First-principles data

formula	symmetry	system	measured	theory	remark	result
monoclinic ordered MoSe1.75Te0.25	Pm	(001) in-plane biaxial strain of +1.5%	-	PBE+D3(BJ)	-	average volume per atom 21 Å^3/atom
tetradymite-type Sb2SeTe2	R-3m	-	-	DFT-LDA	-	E_f -0.2 eV/atom
double perovskite strontium magnesium tungstate	I4/m	(001) in-plane biaxial strain of -3%	-	revPBE+SOC	doubtful	electron band mass 1.43 m₀
Hf3TiSe8	C2/m	+3% shear strain between [100] and [010]	-	PBE+D3(BJ)	-	DOS near EF (about ±0.4 eV) 0.184 states/eV per atom; ΔE vs. the undeformed cell 0.990 meV per atom; stress in shear 0.464 GPa
cubic KCaPbNbO6	F-43m	-	-	MACE-MPA-0 (machine-learned potential)	-	frequency of the lowest Γ-point optical mode (negative values denote imaginary frequencies) -203.0 1/cm
monoclinic ScSbSeTe2	P21/m	(001) in-plane biaxial strain of -3%	-	PBE+D3(BJ)	-	average volume per atom 28 Å^3/atom
natrite (soda ash)	-	-	volume = 11.52 Å³/atom (diffraction)	PET-OMAD-S (machine-learned potential)	-	average volume per atom 12 Å^3/atom
cubic Rb3Bi	-	+1.5% strain along the [111] axis, no transverse cell relaxation	-	DFT (PBE)	-	calculated band gap 0.0 eV
LaYTa2O8	P2	+2% biaxial strain in the (010) plane	-	DFT (PBEsol)	-	ΔE vs. the undeformed cell 9.296 meV per atom; average in-plane stress (σxx + σyy)/2 (tensile > 0) 5.861 GPa
Cd5S4Se	R3m	-	-	DFT (PBE)	-	calculated band gap 0.8 eV
monoclinic ordered Ge0.75Si0.25O2	P2	(001) in-plane biaxial strain of +1%	-	DFT (PBE)	-	ΔE vs. the undeformed cell 2.184 meV per atom; average in-plane stress (σxx + σyy)/2 (tensile > 0) 4.146 GPa
rhombohedral Cd5Zn2S7	R3m	-	-	DFT (PBEsol)	-	hole effective mass (harmonic mean over directions) 0.346 m₀